Calculated properties

With r2SCAN, we obtain for MgRhGa (P-3m1, #164) a bulk modulus K of 109 GPa.

With phonons alone in PBEsol, with the spins held in order, at 300 K, we obtain for Co3Pt (Pm-3m) a resistivity due to electron-phonon scattering at 300 K of 3.48 uOhm cm and an electron mean free path due to electron-phonon scattering at 300 K of 44.0 nm.

With r2SCAN, we obtain for Mg3Al2Si3O12 garnet a V/N of 9.4 Å³ per atom. Experimentally, Mg3Al2Si3O12 (Ia-3d) has a volume of 9.40 Å³/atom (diffraction).

Calculations on Ag2CdGeO4 (Pmn21) with HSE06+D3 yield a total magnetic moment per atom of 0.00 μ_B/atom.